DFT-PBEsol gives LaPd<sub>2</sub>Ga<sub>2</sub> [I4/mmm] a bulk modulus B of 104 GPa.

DFT-PBEsol gives cubic double perovskite Cs<sub>2</sub>AgInBr<sub>6</sub> a V/N of 32.5 A^3/atom.

DFT-PBEsol predicts that NaCl has a G<sub>VRH</sub> of 15.63 GPa, an aggregate Young's modulus Y (VRH) of 39.22 GPa, an elastic tensor component C<sub>11</sub> of 56.95 GPa, an elastic tensor component C<sub>12</sub> of 11.45 GPa and an elastic tensor component C<sub>44</sub> of 12.12 GPa. Experimentally, NaCl (Fm-3m) has a shear modulus of 14.5 GPa (rock salt, 300 K, Hill average of measured single-crystal elastic constants, Brillouin scattering), a Young's modulus of 40 GPa (polycrystal, hot forged), a C11 of 49.11 GPa (halite, single crystal, 298 K), a C12 of 12.3 GPa (rock-salt, single crystal, 293 K) and a C44 of 12.8 GPa (293 K).

PBE+D3(BJ) predicts that InAlNSb [R3m] has a ΔE<sub>f</sub> of 0.01 eV per atom.

DFT-PBE predicts that hcp Hf [P63/mmc] has a V/N of 22.6 A^3/atom. Measurements on it find a volume of 22.35 Å³/atom (diffraction).

DFT-PBEsol gives delafossite ScCuO<sub>2</sub> [R-3m] (at 5 GPa) a ΔV/V<sub>0</sub> of -3.275 %.

DFT-PBEsol predicts that MgHgZnTe3 [P3m1] has a calculated bandgap of 0.43 eV.

DFT-PBEsol predicts that Ruddlesden-Popper Ba<sub>2</sub>SnO<sub>4</sub> [I4/mmm] (remark: without LO-TO splitting) has a top zone-centre optical mode of 605 1/cm.